Simulation summary

formula & space group & system & experimental value & method & remark & result \\
\hline
PdNiIn$_3$ & P3m1 & - & - & PBEsol & - & V/N 18.5 Å^3/atom \\
Ca$_2$SiO$_4$ & Pbam & - & - & PBEsol & - & transverse sound velocity v$_t$ of the polycrystalline aggregate 4.788 km s⁻¹; Debye temperature derived from elastic moduli 713.4 K \\
CuInSe2 & P3m1 & - & CuInSe2 (chalcopyrite, I-42d): Debye temperature = 221.9 K & PBEsol & - & Debye temperature derived from elastic moduli 207.5 K \\
Cs$_3$RbBr$_4$ & Cmmm & ε_[001] = +1%, uniaxial & - & PBEsol & - & elastic strain energy 0.150 meV atom⁻¹; axial stress under uniaxial loading (tensile positive) 0.107 GPa \\
Cs2PbSe2O8 & R-3m & - & - & rVV10 & - & electron band mass 0.62 m0 \\
K$_2$PbGeBr$_6$ & R3 & at 1.5 gigapascals & - & HSE06 & - & V/N 33.7 Å^3/atom \\
Cd$_4$MgSeTe$_4$ & R3m & - & - & PBEsol & - & incompressibility 42 GPa \\
MgSi$_4$ & I4/m & - & - & BLYP & - & V/N 17.9 Å^3/atom \\
TaVMn$_2$ & Cmmm & - & - & MACE-MPA-0 (machine-learned potential) & - & ω$_{max}$(Γ) of the simulation cell 273.1 1/cm \\
Cd6BeS7 & R3m & - & - & PBEsol & doubtful & mean electronic dielectric constant ε$_∞$ 6.239; orientationally averaged refractive index in the long-wavelength limit 2.498 \\
Nb$_3$CuAg & I4mm & - & - & r2SCAN+D3(BJ)-ATM & - & V/N 16.5 Å^3/atom \\
SOF$_2$ & P1 & - & - & r2SCAN+D3(BJ) & - & V/N 15.8 Å^3/atom \\
Pt$_3$Se$_4$Te$_2$ & P3m1 & ε_[11$\bar{2}$0] = -0.8%, uniaxial & - & rVV10 & - & density of states N(E) averaged over approximately E$_F$ ± 0.2 eV 0.346 states/eV per atom; elastic strain energy 0.464 meV atom⁻¹; axial stress under uniaxial loading (tensile positive) -0.823 GPa \\
BAl6Sb6As & R3m & - & - & B3LYP & - & calculated E$_g$^dir 0.731 eV \\
HfMnPt$_2$ & I4/mmm & - & - & HSE12s & - & magnetic moment 1.20 μB per atom \\
Cd$_2$GeSiAs$_4$ & I$\bar{4}$ & - & - & r2SCAN+SOC & - & calculated band-gap energy 0.54 eV \\
InGa$_2$P$_3$ & Cmc2$_1$ & - & - & HSE06 & - & calculated E$_g$^dir 2.035 eV \\
SrCa$_2$Zn$_2$ & Cmmm & - & - & SOGGA & - & calculated band-gap energy 0.00 eV \\
BeHg4SSe4 & R3m & - & - & MN15 & - & calculated E$_g$^dir 1.449 eV \\
sinoite (Si$_2$N$_2$O) & - & - & refractive index = 1.74 (at 589 nm, least principal value) & PBEsol & - & mean electronic dielectric constant ε$_∞$ 3.405; orientationally averaged refractive index in the long-wavelength limit 1.845 \\
BaAu$_2$SnTe$_4$ & I222 & - & - & PBEsol & without LO-TO splitting & ω$_{max}$(Γ) 178 1/cm \\
2H-VTe$_2$ & - & - & - & HSE06+D3(BJ) & - & magnetic moment 0.33 μB per atom \\
Ag$_4$NiAu & P4/mmm & fixed Rh$_4$NiAu cell & - & HSE06 & - & density of states N(E) averaged over approximately E$_F$ ± 0.2 eV 0.253 states/eV per atom \\
MoAl$_4$ & I4/m & - & - & SOGGA & without LO-TO splitting & ω$_{max}$(Γ) 383 1/cm \\